r²SCAN predicts that manganese germanide (Mn11Ge8) (space group #62) has a volume per atom of 14.1 Å^3/atom.

r2SCAN+rVV10 predicts that intermetallic Ta3Ru8Al3Sn2 (space group #166) has a volume per atom of 14.8 Å^3/atom.

r2SCAN+rVV10 predicts that Lu2SeS2 (space group #70) has a volume per atom of 24.6 Å^3/atom.

r²SCAN predicts that ordered ZnGa2Se2.5S1.5 (space group #8) has a volume per atom of 22.8 Å^3/atom.

r²SCAN gives intermetallic Ni3Sn4 (space group #12) a volume per atom of 17.7 Å^3/atom. Measurements on it find a volume of 17.86 Å³/atom (diffraction).

r2SCAN+rVV10 predicts that PtIn2O4 (space group P21/c) has a volume per atom of 12.4 Å^3/atom.

r²SCAN predicts that intermetallic CaZr35 (space group #191) has a volume per atom of 23.3 Å^3/atom.

r²SCAN predicts that CsNb7W2Si18N36 (space group #187) has a volume per atom of 13.7 Å^3/atom.